TiWN2 in R-3m by DFT-PBEsol => volume per atom 9.7 Å^3/atom
GeBiSb3S7 in P3m1 by r2SCAN+rVV10 (remark: doubtful: it includes the strain energy of another functional's geometry) => ΔE$_{f}$ -0.31 eV/atom
Na2LiSbO4 in P-6m2, -1% biaxial strain in the (0001) plane by DFT-PBE => strain-induced change in total energy 1.517 meV/atom, ⟨σ$_{∥}$⟩ (tension positive) -1.774 GPa
Al$_{4}$As$_{2}$PSb in No. 8, on the lattice of Ga4PAs2Sb by DFT-HSE06 => calculated direct band gap 1.698 eV
A15 Cr$_{3}$Ge by DFT-PBE => electronic DOS in a window of about ±0.2 eV centered on the Fermi energy 0.745 states/eV per atom
PdCo2 in P-6m2 by DFT-PBE => ΔE$_{f}$ 0.08 eV/atom
NbWS4, sheet by DFT-PBEsol => WF 6.03 eV
Co$_{2}$In$_{9}$K in No. 191, at 0.5 GPa by DFT-PBE => electronic DOS in a window of about ±0.4 eV centered on the Fermi energy 0.365 states/eV per atom
Hf2MoMnAl2 in Amm2, +1% biaxial strain in the (010) plane by DFT-PBE => distance from molybdenum to the furthest atom in its first coordination sphere 3.076 Å, perpendicular strain ε$_{⊥}$ along the (010) normal -0.708 %
FeNiPdPt in No. 123, +2.4% biaxial strain in the (001) plane, other dimensions held by DFT-PBEsol => ⟨d$_{NN}$⟩ 2.615 Å, distance from nickel to the closest atom in its first coordination shell 2.572 Å, distance from nickel to the furthest atom in its first coordination sphere 2.734 Å
AsIn$_{4}$PSb$_{2}$ in No. 8 by DFT-PBEsol => volume per atom 30.6 Å^3/atom
β-ClCu by PBEsol+U => G$_{H}$ 12.59 GPa, Young's modulus (Voigt–Reuss–Hill average) 35.05 GPa, second-order elastic constant C$_{11}$ 70.37 GPa, second-order elastic constant C$_{12}$ 46.83 GPa, second-order elastic constant C$_{13}$ 42.43 GPa; vs experimental value: ClCu (F-43m): shear modulus 8.9 GPa, Young's modulus 24.8 GPa
CdHgZnSe3 in Imm2 by revTPSS => m$_{e}$* 0.04 m₀
MoS$_{2}$, sheet, -1% biaxial strain in its plane by DFT (LDA) => WF 5.83 eV
Fe5B2P in I4/mcm, +1.5% biaxial strain in the (001) plane by DFT-PBEsol => net magnetization 1.01 μB per atom; vs experimental value: unstrained Fe5B2P (tetragonal, I4/mcm): saturation moment per atom 1.08 μB (extrapolated to 0 K)
rocksalt NZr in No. 225, +1% uniaxial strain along [110] by PW91 => volume per atom 12.3 Å^3/atom; vs experimental value: unstrained NZr (Fm-3m): volume 11.99 Å³/atom (diffraction)